With GGA-PBEsol, we obtain for ordered Ga0.75Al0.125In0.125As0.75Sb0.25 (Pm) a reflectance R at λ = 589 nm of 44.27 %, a refractive index n (λ = 589 nm) of 4.444, an optical extinction coefficient at a wavelength of 589 nm of 1.503, a refractive index n (λ = 193 nm) of 0.939 and an optical extinction coefficient at a wavelength of 193 nm of 2.459. With GGA-PBEsol, we obtain for intermetallic YCu4Ga2 (I4/mmm) (remark: doubtful) a reflectance R at λ = 589 nm of 56.89 % and a refractive index n (λ = 589 nm) of 3.501. Calculations on ordered Mg0.75Cd0.25Te (Pm-3m) with r²SCAN yield a reflectance R at λ = 589 nm of 29.99 %, a refractive index n (λ = 589 nm) of 3.409, an optical extinction coefficient at a wavelength of 589 nm of 0.195, a refractive index n (λ = 193 nm) of 1.579 and an optical extinction coefficient at a wavelength of 193 nm of 2.591. Calculations on Sb(Hg) in zinc blende mercuric telluride (x_Sb = 25%) with WC+SOC yield a reflectance R at λ = 589 nm of 34.25 %, a refractive index n (λ = 589 nm) of 2.926 and an optical extinction coefficient at a wavelength of 193 nm of 1.726. Calculations on the niobium gallium carbide Nb3GaC (Cmcm) with GGA-PBEsol yield a reflectance R at λ = 589 nm of 51.00 %, a refractive index n (λ = 589 nm) of 3.480, a refractive index n (λ = 193 nm) of 2.006 and an optical extinction coefficient at a wavelength of 193 nm of 2.170. With MS0, we obtain for the hafnium zirconium molybdenum oxide HfZrMoO6 (Cm) a reflectance R at λ = 589 nm of 17.12 %, a refractive index n (λ = 589 nm) of 2.408, an optical extinction coefficient at a wavelength of 589 nm of 0.087, a refractive index n (λ = 193 nm) of 2.470 and an optical extinction coefficient at a wavelength of 193 nm of 0.907. With GGA-PBEsol, we obtain for the scandium tin oxide Sc2SnO2 (I4/mmm) a reflectance R at λ = 589 nm of 24.46 %, a refractive index n (λ = 589 nm) of 2.105, an optical extinction coefficient at a wavelength of 589 nm of 1.227, a refractive index n (λ = 193 nm) of 1.257 and an optical extinction coefficient at a wavelength of 193 nm of 1.223. Calculations on PtBiAs (P213) with TPSS (remark: doubtful) yield a reflectance R at λ = 589 nm of 59.38 %, a refractive index n (λ = 589 nm) of 4.095 and an optical extinction coefficient at a wavelength of 589 nm of 3.790. Calculations on the yttrium aluminum nitride Y3AlN (Pm-3m) with r²SCAN yield a reflectance R at λ = 589 nm of 55.09 %, a refractive index n (λ = 589 nm) of 3.466, an optical extinction coefficient at a wavelength of 589 nm of 3.305, a refractive index n (λ = 193 nm) of 1.155 and an optical extinction coefficient at a wavelength of 193 nm of 1.629. With SCAN, we obtain for ordered Ga0.5In0.5Sb0.5As0.5 (P1) a reflectance R at λ = 589 nm of 42.20 %, a refractive index n (λ = 589 nm) of 4.125, an optical extinction coefficient at a wavelength of 589 nm of 1.510, a refractive index n (λ = 193 nm) of 0.936 and an optical extinction coefficient at a wavelength of 193 nm of 2.356. With GGA-PBEsol, we obtain for Al(O) in strontium ruthenium oxide SrRu2O6 (P-31m) (x_Al = 16.7%) (remark: doubtful: two programs disagree under PBEsol) a reflectance R at λ = 589 nm of 46.93 %, a refractive index n (λ = 589 nm) of 1.293, an optical extinction coefficient at a wavelength of 589 nm of 2.119, a refractive index n (λ = 193 nm) of 1.862 and an optical extinction coefficient at a wavelength of 193 nm of 1.235. With GGA-PBEsol, we obtain for magnesium orthogermanate (I41/amd) a reflectance R at λ = 589 nm of 9.858 %, a refractive index n (λ = 589 nm) of 1.915, an optical extinction coefficient at a wavelength of 589 nm of 0.000, a refractive index n (λ = 193 nm) of 2.127 and an optical extinction coefficient at a wavelength of 193 nm of 0.444. Experimentally, Mg2GeO4 (Fd-3m) has a refractive index of 1.769 (powder, at 589 nm, grain immersion in white light). Calculations on In(Mg) in magnesium platinum oxide MgPtO3 (R3c) (1 in every 8 substituted) with MN15-L (remark: doubtful: the moment doesn't fit the electron count, so bands are partly filled on this k-mesh) yield a reflectance R at λ = 589 nm of 28.96 %, a refractive index n (λ = 589 nm) of 3.323, an optical extinction coefficient at a wavelength of 589 nm of 0.154, a refractive index n (λ = 193 nm) of 1.153 and an optical extinction coefficient at a wavelength of 193 nm of 1.454. Calculations on intermetallic TiCuNiAl (F-43m) with GGA-PBEsol yield a reflectance R at λ = 589 nm of 47.28 %, a refractive index n (λ = 589 nm) of 3.234, an optical extinction coefficient at a wavelength of 589 nm of 2.571, a refractive index n (λ = 193 nm) of 1.470 and an optical extinction coefficient at a wavelength of 193 nm of 2.237. With OFR2, we obtain for Hf(Zr) in zirconium vanadium boride ZrVB4 (P6/mmm) (1 in every 4 substituted) a reflectance R at λ = 589 nm of 51.79 %, a refractive index n (λ = 589 nm) of 2.725, an optical extinction coefficient at a wavelength of 589 nm of 2.955, a refractive index n (λ = 193 nm) of 2.219 and an optical extinction coefficient at a wavelength of 193 nm of 1.696. With OFR2, we obtain for Ga5N3Se2S (Pmm2) a reflectance R at λ = 589 nm of 25.64 %, a refractive index n (λ = 589 nm) of 3.013, an optical extinction coefficient at a wavelength of 589 nm of 0.323, a refractive index n (λ = 193 nm) of 2.259 and an optical extinction coefficient at a wavelength of 193 nm of 2.165. With TM, we obtain for intermetallic CuNi2In (Cmcm) a reflectance R at λ = 589 nm of 57.23 %, a refractive index n (λ = 589 nm) of 2.363, an optical extinction coefficient at a wavelength of 589 nm of 3.285, a refractive index n (λ = 193 nm) of 1.352 and an optical extinction coefficient at a wavelength of 193 nm of 1.956. With MVS, we obtain for CoRhNi4Si6 (I4/mmm) a reflectance R at λ = 589 nm of 49.50 %, a refractive index n (λ = 589 nm) of 2.702, an optical extinction coefficient at a wavelength of 589 nm of 2.775, a refractive index n (λ = 193 nm) of 3.359 and an optical extinction coefficient at a wavelength of 193 nm of 2.006. Calculations on intermetallic Ti2PtAl3 (P63/mmc) with revTPSS (remark: doubtful) yield a reflectance R at λ = 589 nm of 53.97 %, a refractive index n (λ = 589 nm) of 2.920, an optical extinction coefficient at a wavelength of 589 nm of 3.163, a refractive index n (λ = 193 nm) of 1.387 and an optical extinction coefficient at a wavelength of 193 nm of 2.495. With SCAN, we obtain for intermetallic SrPd3Ga (P4/nmm) a reflectance R at λ = 589 nm of 59.83 %, a refractive index n (λ = 589 nm) of 1.957, a refractive index n (λ = 193 nm) of 0.964 and an optical extinction coefficient at a wavelength of 193 nm of 1.176. Calculations on Fe substituting for W in WO3 (P4/nmm) (12.5% Fe) with GGA-PBEsol (remark: doubtful: the cell isn't fully relaxed) yield a reflectance R at λ = 589 nm of 22.35 %, a refractive index n (λ = 589 nm) of 2.687, an optical extinction coefficient at a wavelength of 589 nm of 0.497, a refractive index n (λ = 193 nm) of 0.712 and an optical extinction coefficient at a wavelength of 193 nm of 0.941. Calculations on intermetallic La2Cu3ZnSn4 (P-4m2) with GGA-PBEsol yield a reflectance R at λ = 589 nm of 57.56 %, a refractive index n (λ = 589 nm) of 3.289, an optical extinction coefficient at a wavelength of 589 nm of 3.550, a refractive index n (λ = 193 nm) of 1.000 and an optical extinction coefficient at a wavelength of 193 nm of 2.338. With GGA-PBEsol, we obtain for Ca(Ag) in silver aluminium sulfide (P3m1) (x_Ca = 11.1%) a reflectance R at λ = 589 nm of 26.55 %, a refractive index n (λ = 589 nm) of 3.123, an optical extinction coefficient at a wavelength of 589 nm of 0.078, a refractive index n (λ = 193 nm) of 2.265 and an optical extinction coefficient at a wavelength of 193 nm of 2.055. Calculations on intermetallic Li3Zn5Ag6 (Amm2) with revTPSS yield a reflectance R at λ = 589 nm of 85.25 %, a refractive index n (λ = 589 nm) of 0.663, an optical extinction coefficient at a wavelength of 589 nm of 3.899, a refractive index n (λ = 193 nm) of 0.784 and an optical extinction coefficient at a wavelength of 193 nm of 1.424. With GAM, we obtain for intermetallic Sn6GaBi (P4/mmm) a reflectance R at λ = 589 nm of 89.74 %, a refractive index n (λ = 589 nm) of 1.395, an optical extinction coefficient at a wavelength of 589 nm of 6.975, a refractive index n (λ = 193 nm) of 0.144 and an optical extinction coefficient at a wavelength of 193 nm of 2.134. Calculations on Sc3RhNi2Si2Ge (Pm) with GGA-PBEsol yield a reflectance R at λ = 589 nm of 47.05 %, a refractive index n (λ = 589 nm) of 3.320, an optical extinction coefficient at a wavelength of 589 nm of 2.533, a refractive index n (λ = 193 nm) of 1.678 and an optical extinction coefficient at a wavelength of 193 nm of 2.025. With GGA-PBEsol, we obtain for Na(Y) in AlB2-type yttrium diboride (1 in every 8 substituted) a reflectance R at λ = 589 nm of 41.62 %, a refractive index n (λ = 589 nm) of 2.006, an optical extinction coefficient at a wavelength of 589 nm of 2.170, a refractive index n (λ = 193 nm) of 2.350 and an optical extinction coefficient at a wavelength of 193 nm of 1.468. Calculations on Rb5AuO2Te (P4/mmm) with r²SCAN yield a reflectance R at λ = 589 nm of 11.50 %, a refractive index n (λ = 589 nm) of 2.023, an optical extinction coefficient at a wavelength of 589 nm of 0.068, a refractive index n (λ = 193 nm) of 1.573 and an optical extinction coefficient at a wavelength of 193 nm of 1.225. Calculations on the cobalt titanium silicide Co6TiSi4 (P-6m2) with r²SCAN yield a reflectance R at λ = 589 nm of 52.65 %, a refractive index n (λ = 589 nm) of 3.302, an optical extinction coefficient at a wavelength of 589 nm of 3.064, a refractive index n (λ = 193 nm) of 2.080 and an optical extinction coefficient at a wavelength of 193 nm of 2.336. Calculations on Ni8Zn3Hg3Ge2 (Amm2) with OFR2 yield a reflectance R at λ = 589 nm of 48.75 %, a refractive index n (λ = 589 nm) of 2.249, an optical extinction coefficient at a wavelength of 589 nm of 2.645, a refractive index n (λ = 193 nm) of 1.303 and an optical extinction coefficient at a wavelength of 193 nm of 2.255. Calculations on the gold copper sulfide AuCuS4 (P2/c) with GGA-PBEsol yield a reflectance R at λ = 589 nm of 32.73 %, a refractive index n (λ = 589 nm) of 2.687, an optical extinction coefficient at a wavelength of 589 nm of 1.544, a refractive index n (λ = 193 nm) of 1.900 and an optical extinction coefficient at a wavelength of 193 nm of 1.761. Calculations on ordered Li2RhAl0.5Ga0.5 (P-4m2) with optB88-vdW yield a reflectance R at λ = 589 nm of 67.27 %, a refractive index n (λ = 589 nm) of 1.716 and an optical extinction coefficient at a wavelength of 193 nm of 1.001.